Calculated properties

TiBr2 (P-3m1) was studied in rev-vdW-DF2 (remark: in its own antiferromagnetic order), where its net magnetic moment equals 0.00 μB/atom. Experiment gives CsYZnSe3 (Cmcm) a = 4.141, b = 15.815, c = 10.928 Å (153 K, diffraction, on the paper's own axes). CsYZnSe3 (Cmcm, orthorhombic) was studied in rVV10, where its lattice constant a equals 4.195 Å, its lattice constant b equals 15.828 Å and its lattice constant c equals 11.026 Å. Experiment gives SrSe (Fm-3m) a volume of 30.23 Å³/atom (diffraction). Within AM05, rocksalt SrSe is found to have a volume of 30.2 Å³/atom. Experimentally, GdIr2 (Fd-3m) has a formation enthalpy of -210 kJ/mol (powder, direct synthesis calorimetry). Within rev-vdW-DF2, C15 GdIr2 is found to have a formation energy of -0.80 eV/atom. Experimentally, HfTe2 (P-3m1) has a = 3.95, c = 6.69 Å (1T). 1T-HfTe2 (P-3m1, trigonal) was studied in HSEsol, where its lattice constant a equals 3.938 Å and its lattice constant c equals 6.720 Å. Within MS2, Cs2HfF6 (P-3m1, trigonal) is found to have a computed least direct gap of 7.89 eV. Pd2ZrIn (Fm-3m) was studied in PBE0, where its volume equals 17.8 Å³/atom. When Na2Se (Fm-3m) is measured, a = 6.809 Å (diffraction). Within r2SCAN+rVV10, antifluorite Na2Se (Fm-3m, cubic) is found to have a lattice constant a of 6.751 Å. Experiment gives MgNb2O6 (Pbcn) a static permittivity of 21.7 (powder, microwave dielectric measurement). Within RPBE, MgNb2O6 (Pbcn) is found to have a static dielectric constant of 26.7. Mn5Si3O12 (Ia-3d) was studied in B3LYP, where its computed least direct gap equals 3.03 eV. Within PBEsol, CuHg(SeO3)2 (P2_1/c, monoclinic) is found to have a lattice constant a of 7.543 Å, a lattice constant b of 10.582 Å, a lattice constant c of 7.385 Å and a cell angle β of 94.50 degrees. ilmenite NaBiO3 (R-3, rhombohedral) (based on the r2SCAN crystal structure) was studied in G₀W₀@r2SCAN, plus r2SCAN's shift by spin-orbit coupling, where its computed least direct gap equals 3.20 eV. Measurements on Ba3Zr2S7 (P42/mnm) find a = 7.071, c = 25.418 Å (n=2 Ruddlesden-Popper, tetragonal, single crystal, 100 K, single-crystal X-ray diffraction). Within r2SCANh, Ruddlesden-Popper Ba3Zr2S7 (P4_2/mnm, tetragonal) is found to have a lattice constant a of 7.118 Å and a lattice constant c of 25.430 Å. layered perovskite Sr2Nb2O7 (Cmc2_1, orthorhombic) was studied in r2SCAN+D3, where its formation energy equals -3.23 eV/atom. TmAu2 (I4/mmm, tetragonal) was studied in B3LYP, where its formation energy equals -0.99 eV/atom. In experiments on KCl (Fm-3m), the C44 is 6.6 GPa (single crystal, extrapolated to 0 K). rocksalt KCl (Fm-3m, cubic) was studied in vdW-DF2, where its elastic constant C33 equals 47.6 GPa, its elastic constant C44 equals 6.4 GPa and its elastic constant C66 equals 6.4 GPa. Within HSEsol, 1:2 ordered perovskite Ba3MgNb2O9 is found to have a computed band gap of 4.35 eV. EuVO4 (I41/amd) was studied in r2SCAN0, where its computed band gap equals 4.93 eV. hydroxyl topaz (Al2SiO4(OH)2) (Pnma, orthorhombic) was studied in PBEsol, Reuss's bound at 300 K, on the crystal relaxed again in that, where its bulk modulus equals 145 GPa. Within HSE06+D3, NaMnF3 (Pnma) is found to have a computed least direct gap of 5.06 eV. Experiment gives Ba2TiO4 (P21/c) a formation enthalpy of -2233.4 kJ/mol (monoclinic, 298 K). Within rVV10, monoclinic Ba2TiO4 is found to have a formation energy of -3.24 eV/atom. Measurements on CuFe2S3 (Pnma) find a volume of 18.65 Å³/atom (diffraction). cubanite (CuFe2S3) (Pnma) was studied in MS2, where its volume equals 18.2 Å³/atom. half-Heusler HfPtSn was studied in HSEsol, where its computed band gap equals 1.26 eV. Experiment gives K4Si23 (Pm-3n) a = 10.3 Å (single crystal). K4Si23 (Pm-3n, cubic) was studied in SCAN, where its lattice constant a equals 10.252 Å.